Relaxed structures from a DFT study of B on F's site in YOF (R-3m)

They can include metastable forms and reference structures, such as a clean host or a free molecule. Learned potentials proposed many of the starting structures, and made any amorphous part.

A periodic cell (BF21O22Y22, charge +2), relaxed in r2SCAN with forces of up to 0.18 eV/Å left:
66
Lattice="7.5924 -6.5752 0 -7.5924 -2.1917 6.2998 -1.8981 -7.6711 -6.2998" pbc="T T T"
F -0.042 -8.738 -5.687
Y 1.876 -9.898 -4.579
Y -1.878 -9.802 -4.637
Y 3.789 -13.132 -4.519
O 0.007 -10.934 -4.065
O 3.778 -10.97 -4.006
O 1.748 -7.766 -4.018
O -1.931 -7.645 -4.02
O -0.189 -13.227 -2.514
O -1.877 -9.825 -2.358
O 5.683 -9.703 -2.423
O 1.845 -9.907 -2.263
O -5.654 -9.788 -2.255
O 3.647 -6.721 -2.287
O -0.032 -6.572 -2.32
O -3.838 -6.54 -2.236
Y 1.796 -14.199 -1.775
Y -0.083 -11.012 -1.833
Y 3.802 -10.891 -1.759
Y -1.92 -7.641 -1.804
Y 0.056 -4.378 -1.815
Y -3.758 -10.869 -1.731
Y 1.802 -7.717 -1.723
F 1.649 -12.113 -0.701
F -1.861 -12.022 -0.679
F -1.837 -5.453 -0.698
F 1.861 -5.459 -0.72
F 0.118 -2.353 -0.712
F -5.619 -12.016 -0.632
F 3.7 -8.859 -0.57
F -3.619 -8.706 -0.561
F -0.147 -8.719 -0.578
F -7.552 -8.649 -0.644
F 5.736 -7.658 0.581
F -3.844 -4.652 0.645
F 3.782 -4.377 0.643
F -1.918 -14.226 0.679
F -3.698 -10.955 0.784
F -5.599 -7.621 0.774
F 1.829 -7.568 0.767
F 0.029 -4.479 0.804
F -0.069 -10.95 0.858
Y 1.994 -5.388 1.603
Y -1.917 -12.182 1.673
Y -4.031 -8.933 1.695
Y 0.263 -8.899 1.693
Y -7.644 -8.787 1.69
Y 3.847 -8.66 1.724
Y -5.761 -5.487 1.656
Y -1.908 -5.201 1.653
O 2.092 -9.934 2.239
O -1.881 -9.126 2.193
O -3.137 -6.975 2.187
O -0.663 -6.961 2.172
O -1.903 -3.122 2.248
O -7.609 -6.603 2.261
O 3.809 -6.522 2.272
B -1.889 -7.685 2.75
O -5.51 -5.606 3.833
O 0.216 -8.887 4.003
O -1.885 -5.278 3.957
Y -1.865 -9.67 4.52
Y -3.593 -6.698 4.505
Y -0.161 -6.681 4.502
Y -5.554 -3.386 4.554
F -1.889 -7.639 5.798
